{"compound": "Ga2S2Te", "space_group": "Cc, No. 9", "method": "PBEsol", "computed smallest direct gap [eV]": 1.627}
{"compound": "stishovite (SiO2)", "space_group": "P42/mnm", "system": "(100) surface, 10.5 Å film", "method": "r²SCAN", "computed smallest direct gap [eV]": 5.571, "observed": "bulk SiO2 (P42/mnm): optical gap 8.75 eV (single crystal, 290 K, optical absorption threshold)"}
{"compound": "LiYS2", "space_group": "I41/amd, No. 141", "method": "HISS", "computed smallest direct gap [eV]": 3.414}
{"compound": "Cd2Hg3Te5(100) surface", "space_group": "Imm2, No. 44", "system": "4.6 Å film", "method": "HSE06", "computed smallest direct gap [eV]": 2.227}
{"compound": "CsAuClF2", "space_group": "C2/m, No. 12", "method": "WC", "computed smallest direct gap [eV]": 1.151}
{"compound": "Fr2TlAlF6", "space_group": "Fm-3m", "system": "(110) surface, 12.9 Å film", "method": "HISS", "computed smallest direct gap [eV]": 6.288}
{"compound": "ZrSe2", "space_group": "P63mc, No. 186", "system": "ultrathin sheet, 2 layers", "method": "TASK", "computed smallest direct gap [eV]": 1.833, "observed": "bulk ZrSe2 (P-3m1): smallest direct gap 1.61 eV"}
{"compound": "CsIO3", "space_group": "Pmn21", "method": "N12", "computed smallest direct gap [eV]": 3.390, "observed": "CsIO3 (R3m): band gap 4.2 eV (powder)"}
{"compound": "MgPb3S4", "space_group": "R-3m", "system": "(11-20) surface, 4.0 Å film", "method": "HISS", "computed smallest direct gap [eV]": 3.419}
{"compound": "BaPb2F5I(100) surface", "space_group": "P4/nmm, No. 129", "system": "12.0 Å film", "method": "r²SCAN", "computed smallest direct gap [eV]": 3.657}
{"compound": "RbMnO4", "space_group": "Pnma, No. 62", "method": "PBEsol", "computed smallest direct gap [eV]": 2.116}
{"compound": "RbBaBr3(100) surface", "space_group": "Pmmn, No. 59", "system": "7.3 Å film", "method": "r²SCAN", "computed smallest direct gap [eV]": 4.504}